Simulation summary

formula; space group; method; average volume per atom [Å³/atom]; measured
Ca₂Au₃; I4/mmm; r²SCAN; 22.3; -
AlB2-type ThAl₂; -; GGA-PBEsol; 22.8; volume = 23.13 Å³/atom (diffraction)